{"compound": "Ca2Zn3O5", "space_group": "#160", "method": "DFT-PBEsol", "theoretical density [g/cc]": 4.263, "average nearest-neighbour interatomic distance [angstrom]": 2.009, "a-axis length [angstrom]": 3.394, "lattice parameter c [angstrom]": 41.73, "average distance from the Ca site to its 4 nearest neighbors [angstrom]": 2.174}
{"compound": "Ag2TaNbO6", "space_group": "#148", "method": "SevenNet-0 (machine-learned potential)", "volume [A^3/atom]": 12.6}
{"compound": "TaVSe5", "space_group": "#107", "system": "at p = 2 GPa", "method": "DFT-PBE", "volume strain ε_V [%]": -5.362}
{"compound": "lithium carbonate (Li2CO3)", "space_group": "#12", "method": "RPBE", "volume [A^3/atom]": 9.8, "experiment": "Li2CO3 (C2/c): volume 9.74 Å³/atom (diffraction)"}
{"compound": "epsilon-FeSi", "space_group": "P213", "system": "-1% biaxial strain in the (111) plane", "method": "DFT-PBE", "a-axis length [angstrom]": 4.427, "theoretical density [g/cc]": 6.428, "average nearest-neighbour interatomic distance [angstrom]": 2.269, "shortest center-to-vertex distance in the Si coordination polyhedron [angstrom]": 2.264, "distance from silicon to the furthest atom in its first coordination sphere [angstrom]": 2.768, "(111) out-of-plane strain [%]": 0.568, "experiment": "unstrained FeSi (P213): a = 4.483 Å, density 6.16 g/cm³ (X-ray)"}
{"compound": "MoAl2", "space_group": "#123", "system": "-0.75% (001) biaxial strain", "method": "PET-OMat-S (machine-learned potential)", "volume [A^3/atom]": 18.9}
{"compound": "Sn2Si5C2Ge5", "space_group": "#160", "system": "-1% uniaxial deformation along [0001]", "method": "DFT-PBE", "DOS within ~0.4 eV of E_F [states/eV per atom]": 0.115, "elastic strain energy [meV/atom]": 1.125, "uniaxial stress (tension positive) [GPa]": -1.706}
{"compound": "Mn3Ni3SbP2", "space_group": "P-6", "method": "DFT-PBE", "formation energy from the elements [eV atom⁻¹]": -0.35}